First-principles data

crystal; space group; system; method; result; expt.
LiSrN; P42/mmc; -; r2SCAN+rVV10; "crystallographic density Dx 3.37 g/cm^3; ΔE vs. competing phases -16 meV atom⁻¹; crystal binding energy relative to isolated atoms 3.43 eV/atom"; -
beryllium tin fluoride (BeSnF₄); Pmn2₁; -; DFT-r2SCAN; net magnetization 0.0 Bohr magnetons per atom; -
LiGeBr₃; R-3; -; r2SCAN+rVV10; ΔEf -1.0 eV/atom; -
Ba₂ZnTeO₆; C2/m; temperature: 300; DFT-r2SCAN; "four-phonon scattering rate of heat-carrying phonons normalized to their total rate at 300 K (Boltzmann equation, r2SCAN functional) 26 %; Λ at κ_cum/κL = 0.5 (r2SCAN phonon BTE, 300 K) 5.2 nm"; -
intermetallic AuGa; P2₁3; -; DFT-r2SCAN; "width of the spectral range with hyperbolic behavior 0.00 eV; metric chroma (C*) 2; lightness L* 94; a* -2; CIE 1976 colour parameter b* -1; minimum principal-axis plasma energy ħω_p,min 8.29 eV"; -
CsAg3S2; C2/m; -; DFT-HSE06; theoretical band gap 1.3 eV; -
BeP₂O₄F₄; C2/c; -; DFT-HSE06; theoretical min. direct gap 8.32 eV; -
lutetium manganese boride (LuMn₂B₆); Immm; -; a learned potential, quasi-harmonic to first order, on a structure that the potential relaxed and DFT didn't; thermal expansion coefficient along the c axis at 300 K from a machine-learned potential 3.3 ppm/°C; -
P2O3S2; Ccc2; -; r2SCAN+rVV10; ΔEf -1.3 eV/atom; -
intermetallic CaPd₃In₂; P6mm; -; DFT-r2SCAN; volume per atom 21 Å^3/atom; -
yttrium thorium phosphide (YThP₂); I4₁/amd; -; DFT-r2SCAN; ρ(300 K) 14 μΩ cm; -
palladium antimonide (PdSb₆); R-3; -; DFT-r2SCAN; "crystallographic density Dx 7.47 g/cm^3; ΔE vs. competing phases 90 meV atom⁻¹; crystal binding energy relative to isolated atoms 2.82 eV/atom; density of states at the Fermi level 0.47 per eV per atom"; -
Mg2GaB2; P63/mmc; -; r2SCAN, for the best-conducting or the mean polarisation; lowest plasmon excitation energy (polarization-averaged or polarized along the best-conducting direction) 16.57 eV; -
rubidium lithium scandium chloride (Rb₂LiScCl₆); Fm-3m; -; r2SCAN+rVV10 with independent particles and HSE06's gap; "electronic contribution to the relative permittivity at the independent-particle level 2.99; Abbe's number 36.9; spread of the absorption onset energy E_onset between polarisations 0.00 eV; α(589 nm) 0.00 per μm"; -
lithium barium phosphide (LiBaP); P4/nmm; -; r2SCAN+rVV10; theoretical Kane energy at the minimum direct band gap 1.92 eV; -
L12 PtCu₃; -; -; DFT-r2SCAN; ΔEf -0.2 eV/atom; formation enthalpy = -43.19 kJ/mol (powder, direct synthesis calorimetry)